DFT results

## zinc telluride (ZnTe) [P6<sub>4</sub>22]
SG4 results
average volume per atom: 24.9 Å³ per atom
experiment: ZnTe (F-43m): volume 28.08 Å³/atom (diffraction)

## BiAsSe [Pnma]
PBEsol results
enthalpy of formation: -0.15 eV per atom

## molybdenum ruthenium silicide (MoRu<sub>5</sub>Si<sub>4</sub>) [P4/mmm]
HSE06 results
C<sub>33</sub>: 523.0 GPa
C<sub>44</sub>: 56.71 GPa
isotropic Poisson ratio (VRH): 0.343
speed of sound (longitudinal, polycrystalline): 6.828 km/s
shear sound speed (polycrystalline): 3.334 km/s
Debye temperature (elastic): 479.3 K

## alpha-quartz GeO2 [P3121]
r2SCAN results
electron band mass: 0.41 m_0

## ordered CoSi<sub>1.5</sub>Ge<sub>0.5</sub> [Pn-3m]
LDA results
average DOS within approximately ±0.4 eV of the Fermi level: 0.358 states/eV per atom

## FePd2Ni [P2/m], at 4 GPa
PBEsol results
average volume per atom: 12.8 Å³ per atom

## ordered Cs<sub>0.75</sub>K<sub>0.25</sub>O<sub>2</sub> [C2]
PBEsol results
average DOS within approximately ±0.4 eV of the Fermi level: 1.253 states/eV per atom

## Ti<sub>6</sub>Al<sub>3</sub>C<sub>2</sub>N [P6<sub>3</sub>22], ε<sub>biax</sub> = -1.5% in the (0001) plane
MGGAC results
average DOS within approximately ±0.4 eV of the Fermi level: 0.396 states/eV per atom

## VReFe4 [F-43m], +2% biaxial strain in the (001) plane
LDA results
average volume per atom: 11.2 Å³ per atom

## Zr<sub>2</sub>HfS<sub>2</sub>Se<sub>4</sub> [P3m1], ε<sub>biax</sub> = +1.5% in the (0001) plane
rev-vdW-DF2 results
lowest photon energy hν with α ≥ 10 μm⁻¹: 1.354 eV
589 nm reflectivity: 43.62 %
optical constant n at 589 nm: 3.337
extinction coefficient at 589 nm: 2.206
optical constant n at 193 nm: 1.660
extinction coefficient at 193 nm: 1.821

## PbN3Cl [P2_1/m, monoclinic]
PET-OMAD-S (machine-learned potential) results
remark: without LO-TO splitting
highest-frequency Γ mode without LO–TO splitting: 2094 1/cm

## Y2Mn3NiSi4 [P-4m2]
PBEsol results
remark: doubtful
spin polarization near E<sub>F</sub>: -7.55 %

## U [Im-3m]
LAK results
average DOS within approximately ±0.2 eV of the Fermi level: 3.055 states/eV per atom
mean Fermi velocity ⟨v<sub>F</sub>⟩: 3.742 10⁵ m/s

## intermetallic BaMgAu [P4/nmm]
HSE06 results
remark: doubtful: it includes the strain energy of another functional's geometry
enthalpy of formation: -0.54 eV per atom

## alpha-Al<sub>4</sub>SiC<sub>4</sub>, ε<sub>biax</sub> = -3% in the (0001) plane
r²SCAN-L results
electron band mass: 0.35 m_0

## In<sub>4</sub>Ga<sub>2</sub>Te<sub>3</sub>Se<sub>3</sub> [P3m1], ε<sub>biax</sub> = +1.2% in the (0001) plane
r²SCAN+D3(BJ) results
computed min. direct gap: 0.426 eV